{"compound": "Hf3 Si4 Ta4 Ti1", "space_group": "Amm2, #38", "system": "uniaxial strain ε = -1% along [010]", "method": "LDA", "theoretical band-gap energy [eV]": 0.00}
{"compound": "Pt", "space_group": "R-3m, #166", "system": "+2% (0001) biaxial strain, out-of-plane dimension fixed", "method": "TM", "average DOS within approximately ±0.2 eV of the Fermi level [states/eV per atom]": 1.971, "⟨vF⟩ [10⁵ m/s]": 3.180, "total energy per atom referenced to zero strain [meV/atom]": 23.50, "⟨σ∥⟩ (tension positive) [GPa]": 11.29}
{"compound": "Al8 Ir1 Ni2 Pt1 Rh4", "space_group": "Imm2, #44", "system": "uniaxial strain ε = -1.5% along [001]", "method": "r²SCAN", "lattice parameter along the a axis [angstrom]": 5.876, "b-axis length [angstrom]": 8.472, "cell parameter along the c axis [angstrom]": 8.374, "calculated density [g cm⁻³]": 9.019, "mean nearest-neighbor separation [angstrom]": 2.541, "shortest bond length from Ir to its first coordination sphere [angstrom]": 2.523}
{"compound": "In4 S2 Se1", "space_group": "R-3m, #166", "method": "HSE", "remark": "doubtful: it includes the strain energy of another functional's geometry", "formation enthalpy [eV atom⁻¹]": -0.39}
{"compound": "tetragonal CaTiO3", "space_group": "I4/mcm", "system": "-1.5% uniaxial strain along [001]", "method": "SCAN", "theoretical direct band gap [eV]": 2.760, "experiment": "unstrained CaTiO3 (orthorhombic perovskite, Pnma): smallest direct gap 3.5 eV (Gamma-Gamma, approximate)"}
{"compound": "Cd1 Hf1 O3", "space_group": "R-3, #148", "method": "GGA-PBEsol", "compression modulus [GPa]": 155}
{"compound": "MgGeAl2In2O8", "space_group": "Cm", "method": "r²SCAN", "O-site bond distance averaged over the first neighbor shell [angstrom]": 2.090}
{"compound": "Fe1 Ge1 O2", "space_group": "P4/nmm, #129", "method": "rev-vdW-DF2", "remark": "not the ground state", "average DOS within approximately ±0.2 eV of the Fermi level [states/eV per atom]": 0.551, "spin polarization ratio near the Fermi energy [%]": -61.95, "maximum site-projected spin moment [μB]": 3.048}
{"compound": "Cr6 Ni1 Pt1", "space_group": "Pm-3, #200", "method": "HSE", "mean atomic volume [A^3/atom]": 11.7}
{"compound": "PtPd3P", "space_group": "C2/m", "system": "+2% biaxial strain in the (001) plane", "method": "PET-MAD-S 1.6 (machine-learned potential)", "total energy per atom referenced to zero strain [meV/atom]": 10.22, "⟨σ∥⟩ (tension positive) [GPa]": 5.202}
{"compound": "Nb2 Pt1 V1", "space_group": "P42/mmc, #131", "system": "ferromagnetic order", "method": "GGA-PBEsol", "formation enthalpy [eV atom⁻¹]": -0.37}
{"compound": "Sc3 Si2 Sn3", "space_group": "P-62m, #189", "system": "[1-100]–[11-20] shear strain: +1.8%", "method": "GGA-PBEsol", "average DOS within approximately ±0.2 eV of the Fermi level [states/eV per atom]": 0.561, "total energy per atom referenced to zero strain [meV/atom]": -0.339, "shearing stress (τ) [GPa]": -0.135}
{"compound": "TiPtSn", "space_group": "P63/mmc", "method": "MS-B86bl", "average DOS within approximately ±0.2 eV of the Fermi level [states/eV per atom]": 0.773}
{"compound": "β-Nb2C", "system": "[11-20]–[1-100] shear strain: +2.25%", "method": "GGA-PBEsol", "average DOS within approximately ±0.2 eV of the Fermi level [states/eV per atom]": 0.439, "total energy per atom referenced to zero strain [meV/atom]": 2.875, "shearing stress (τ) [GPa]": 2.893}
{"compound": "Ni8Mg", "space_group": "I4/mmm", "system": "on the lattice of Ni8Al", "method": "PBEsol+DMFT", "largest screened d-shell local moment in the paramagnetic phase [μB]": 0.259, "largest instantaneous d-electron local moment [μB]": 1.014, "effective mass enhancement": 2.109}
{"compound": "K2TiBr4I2", "space_group": "C2/m", "system": "at 6 GPa", "method": "GGA-PBEsol", "mean atomic volume [A^3/atom]": 26.6}
{"compound": "MgCu2SiSSe3", "space_group": "P1", "system": "P1 order with 67% unlike pairs", "method": "r2SCAN+D4", "relative energy taking the Cm atomic ordering with 67% unlike-species pairs as zero [meV/atom]": 10.21}
{"compound": "Al2 Ga1 In3 N5 P1", "space_group": "Cm, #8", "method": "GGA-PBEsol", "mean atomic volume [A^3/atom]": 14.2}
{"compound": "Sc2Cr2CSi2", "space_group": "C2/m", "method": "SevenNet-l3i5 (machine-learned potential)", "remark": "doubtful: it relaxed to a cell whose proportions differ from the given one's by over 8%", "lowest optical phonon frequency at Γ (imaginary shown as negative) [cm^-1]": 130.5}
{"compound": "cubic antiperovskite Ba3SnO", "method": "r²SCAN", "mean atomic volume [A^3/atom]": 32.7, "experiment": "volume 32.34 Å³/atom (diffraction)"}
{"compound": "Pb2Hg3SSe4", "space_group": "R3m", "method": "r²SCAN", "me* [m_0]": 0.20}
{"compound": "Ti5IrGa2", "space_group": "I4/mmm", "method": "r²SCAN", "lattice parameter along the a axis [angstrom]": 4.540, "cell parameter along the c axis [angstrom]": 12.01, "calculated density [g cm⁻³]": 7.660, "mean nearest-neighbor separation [angstrom]": 2.703}
{"compound": "Co2 Ni1 Pd1", "space_group": "P3m1, #156", "method": "GGA-PBEsol", "formation enthalpy [eV atom⁻¹]": 0.07}
{"compound": "Cr1 Hf8", "space_group": "I4/mmm, #139", "method": "GGA-PBEsol", "mean atomic volume [A^3/atom]": 20.3}